DFT results

| Compound | Symmetry | System | Theory | Remark | Result | experimental value |
|---|---|---|---|---|---|---|
| rhombohedral HOSm | R-3m, #166 | - | DFT (PBEsol) | - | volume 13 Å^3/atom | - |
| rock salt germanium selenide | Fm-3m, #225 | under 2 GPa pressure | rev-vdW-DF2 | - | volume 22 Å^3/atom | GeSe (Pnma) at ambient pressure: volume = 22.57 Å³/atom (diffraction) |
| Ti2ReS3Se3 | Cm | on the lattice of Hf2ReS3Se3 | HSEsol | - | mean density of states in a window of roughly ±0.2 eV centred on EF 0.113 states/eV per atom | - |
| monoclinic MoRe2Te6 | C2/m, #12 | under 2 GPa pressure | r2SCAN+rVV10 | - | maximum distance from Mo to its first-shell neighbors 3.418 angstrom; relative volume variation -4.745 % | - |
| tetragonal Co4Cu5 | I4/mmm, #139 | - | SOGGA | - | magnetic moment per atom 0.7 μB/atom | - |
| trigonal Cd2PbS3 | P3m1, #156 | - | DD-PBE0 | - | calculated energy gap 2.3 eV | - |
| rhombohedral As8B2Ga5In | R3m, #160 | - | PET-OMat-S (machine-learned potential) | - | bulk modulus B 66 GPa | - |
| SnPtS4 | P2/c | - | LAK | - | orientationally averaged effective hole mass (harmonic average) 0.918 mₑ | - |
| hexagonal TiCr2AlC2 (chromium titanium aluminum carbide) | P63/mmc, #194 | shear strain of +2.25% between the [11-20] and [0001] directions | PBEsol+DMFT | - | max. long-lived d moment (PM state) 0.580 μB; maximum instantaneous local moment of a d shell 1.986 μB; mass enhancement m*/m 1.552 | - |
| monoclinic C3H3IN2O3 | P21/m, #11 | - | HSE06+D3(BJ) | - | calculated energy gap 3.8 eV | - |
| orthorhombic As3Ga2In2Sb | Fmm2, #42 | - | hybrid DFT (HSE06) | - | calculated lowest direct bandgap 0.411 eV | - |
| tetragonal MnNbPd6 | P4/mmm, #123 | - | DFT (r2SCAN) | without LO-TO splitting | highest Γ-point phonon frequency 210 cm⁻¹ | - |